Within HSEsol, C<sub>2</sub>Cl<sub>2</sub>FNS in P2<sub>1</sub>2<sub>1</sub>2<sub>1</sub> is found to have a theoretical smallest direct gap of 5.173 eV.
AgZnNbO<sub>4</sub> in I-4 (+1.5% biaxial strain parallel to (001), zero out-of-plane strain) was studied in hybrid DFT (HSE06), where its theoretical smallest direct gap equals 4.412 eV, its strain-induced change in total energy equals 1.820 meV per atom and its mean in-plane stress σ<sub>∥</sub> (positive = tensile) equals 1.474 GPa.
Within MGGAC, stibnite antimony trisulfide is found to have a theoretical smallest direct gap of 1.648 eV. When Sb2S3 (Pnma) is measured, the smallest direct gap is 1.72 eV (single crystal, optical absorption).
Within DFT-LDA, NaAs<sub>4</sub>N<sub>3</sub>O<sub>6</sub> in P6/mmm is found to have a theoretical smallest direct gap of 3.189 eV.
Bi3SbS2Te4 in R3m (-3.6% biaxial strain in the (0001) plane, other dimensions held) was studied in HSE06+D3, where its theoretical smallest direct gap equals 1.086 eV and its mean in-plane stress σ<sub>∥</sub> (positive = tensile) equals -4.184 GPa.
Within hybrid DFT (HSE06), InGaTe<sub>3</sub> in P6<sub>1</sub> is found to have a theoretical smallest direct gap of 1.776 eV.
C3H7PO2 in P-1 (at 4 GPa) was studied in DFT-LDA, where its theoretical smallest direct gap equals 3.820 eV.
AlBN<sub>2</sub> in P-6m2 was studied in DFT (r2SCAN), where its theoretical smallest direct gap equals 2.359 eV.
Within hybrid DFT (HSE06), Bi<sub>2</sub>GeN<sub>2</sub>O<sub>2</sub> in P-3m1 is found to have a theoretical smallest direct gap of 1.995 eV, a reciprocal of the direction-averaged inverse hole effective mass of 0.996 m0 and a median photon energy hν for optical transitions of 5.394 eV.
MgBi2O6 in P42/mnm (+2% biaxial strain in the (001) plane) was studied in hybrid DFT (HSE06), where its theoretical smallest direct gap equals 0.981 eV and its median photon energy hν for optical transitions equals 6.817 eV. When MgBi2O6 (P42/mnm) is measured, the optical gap is 1.8 eV (at an unstated temperature, on a degenerate n-type polycrystal).
GaAl<sub>6</sub>NAs<sub>6</sub> in Cm was studied in B1WC, where its theoretical smallest direct gap equals 1.183 eV.
Within PBEsol+U, CuScSe2 in P3m1 is found to have a theoretical smallest direct gap of 1.431 eV.
LaLuGeN₂O₂ in P3m1 was studied in hybrid DFT (HSE06), where its theoretical smallest direct gap equals 2.597 eV.
LaBi<sub>2</sub>O<sub>4</sub>Cl in P4/mmm (+1% biaxial strain parallel to (001), zero out-of-plane strain) was studied in hybrid DFT (HSE06), where its theoretical smallest direct gap equals 2.649 eV, its reciprocal of the direction-averaged inverse hole effective mass equals 0.987 m0 and its median photon energy hν for optical transitions equals 7.396 eV. As measured, unstrained LaBi2O4Cl (P21/c) has a band gap of 2.79 eV (powder, optical absorption edge).
rutile tin dioxide in P4<sub>2</sub>/mnm was studied in HSEsol, where its theoretical smallest direct gap equals 2.785 eV. Measurements on it find a band gap of 3.5 eV (rutile).
SnPt<sub>4</sub>S<sub>10</sub> in C2/m was studied in HSE06+D3(BJ), where its theoretical smallest direct gap equals 1.839 eV.